Calculated properties

At the r2SCAN level, the (10-11) surface plane of hexagonal AlB6Nb2 (P6/mmm) shows a surface energy of 1.91 J/m².

At the r2SCAN level, monoclinic CNTi4 (P2_1/c) shows a volume of 12.7 Å³ per atom.

At the r2SCAN level, monoclinic CoGe2Zr2 (C2/m) shows a volume of 16.9 Å³ per atom.

According to r2SCAN, the (20-1) surface of Rh2AuSn4 (C2/m) has a work function of 4.31 eV.

According to r2SCAN, Sr3PaO6 (P21/c) has a volume of 16.6 Å³ per atom.

According to r2SCAN, orthorhombic C3Sc2Ta (Immm) has a shear modulus of 145 GPa and a Young's modulus of 355 GPa.

At the r2SCAN level, LuAg (Pm-3m) shows a shear modulus of 34.4 GPa and a Young's modulus of 90.2 GPa.

According to r2SCAN, interstitial B in NiPt8 (I4/mmm) has a binding energy of one added B atom of 0.27 eV, a volume that one added B atom takes up of 9.7 Å³ and a change of the cell's net moment with one B atom added of -0.14 μB.

According to a hydrogen-like model (on r2SCAN+rVV10's band mass), hydrogen at an interstitial site (H_{i}) in tetragonal BiFS2Sr (P4/nmm) (remark: a hydrogen-like estimate) has a defect's deepest level, from the nearer band edge of 0.00 eV and a defect's donor level, below the conduction-band bottom of 0.00 eV.

At the r2SCAN+rVV10 level, rhombohedral Ag3Se8Sn3 (R-3m) (remark: the magnetic order is undecided) shows a largest atomic moment of 0.13 μB, a magnetisation of 0.02 T and a size of the spin polarisation at Fermi level of 29 %.

According to r2SCAN, cubic O4Pd3Tl (Fm-3m) has a magnetic moment of 0.00 μB per atom.

According to r2SCAN, hexagonal Mn12Sc2Si7 (P-6) has a shear modulus of 67 GPa and a Young's modulus of 161 GPa.

At the RPBE level, C14 MgZn2 (remark: relaxed again to a volume 8% larger than its try's) shows an adsorption energy of C by RPBE of 3.51 eV.

At the r2SCAN level, cubic Al31InN32 (P-43m) shows a formation energy of -1.55 eV per atom.

At the r2SCAN level, hexagonal C2Cr4GaZn (P-6m2) shows a bulk modulus of 135 GPa.

According to RPBE, the (0001) surface plane of rhombohedral Ba2LiZn (R3m) has an adsorption energy of H by RPBE of -0.459 eV.

According to r2SCAN, the (11-1) surface plane of double perovskite MgO6Sr2U has a surface energy of 1.12 J/m².

At the r2SCAN+U level, La4NiO8 (Cmmm) shows a density of 6.87 g/cm³ and an energy above competing phases of 81 meV/atom.

At the r2SCAN+rVV10, against HSE06's band edges level, N on S's site in Ag2CdSiSe3S (Cm) shows a defect's acceptor level, above the valence-band top of 0.13 eV and a defect's deepest level, from the nearer band edge of 0.13 eV.

At the PBE0 level, Bi24V2O41 (P222) shows a magnetic moment of 0.00 μB per atom.

At the r2SCAN level, tetragonal F10Mg3Rb4 (I4/mmm) shows a magnetic moment of 0.00 μB per atom.

According to r2SCAN, the (110) surface plane of cubic HfTc2W (Fm-3m) has a work function of 4.55 eV.

According to r2SCAN+U with 1.5 eV on Fe, monoclinic iron monoxide (C2/c) (u: Fe 1.5) has a free energy of adsorbed OH of 0.34 eV.

At the r2SCAN+rVV10 level, the (110) surface plane of tetragonal lithium selenogallate (I-42d) shows a surface energy of 0.56 J/m².

According to r2SCAN+rVV10, tetragonal Al2PSb (I-42d) has a bulk modulus of 73 GPa.

According to r2SCAN, monoclinic O4RuZn (P2_1/c) has a mean surface energy of the equilibrium shape of 0.642 J/m², a share of the equilibrium shape on its main form of face of 54 %, a flatness of the equilibrium shape of 1.02, an elongation of the equilibrium shape of 1.7 and a formation energy of a 5 nm particle of -1.033 eV per atom.

According to r2SCAN+U, the (100) surface of spinel MnFe2O4 (Fd-3m) has an adsorption energy of H2O on a metal or metalloid ion of -1.22 eV, an adsorption energy of NH3 on a metal or metalloid ion of -1.20 eV and an adsorption energy of H2O on a metal or metalloid ion less that of NH3 of -0.02 eV.

At the r2SCAN+rVV10 level, orthorhombic GaLaSn (Cmcm) (remark: with most of the surface rearranged) shows a mean surface energy of the equilibrium shape of 0.53 J/m², a share of the equilibrium shape on its main form of face of 53 %, a flatness of the equilibrium shape of 1.169, an elongation of the equilibrium shape of 1.33, a sphericity of the equilibrium shape of 0.89 and a formation energy of a 5 nm particle of -0.419 eV per atom.

According to r2SCAN, tausonite (strontium titanium oxide) has an electronic permittivity by r2SCAN of 5.59. Measurements on SrTiO3 (Pm-3m) find an electronic permittivity of 5.2 (perovskite).

According to r2SCAN+rVV10, orthorhombic CoSc2Th (Cmcm) has a formation energy of -0.11 eV per atom.

According to r2SCAN, hexagonal O8Sn3Zn2 (P6_3mc) has a shear modulus of 54 GPa and a Young's modulus of 143 GPa.

According to HSE06, pyrochlore gadolinium stannate has a calculated least direct gap of 4.53 eV. Measurements on Gd2Sn2O7 (Fd-3m) find a band gap of 4.9 eV (experimental value quoted from Pei et al.).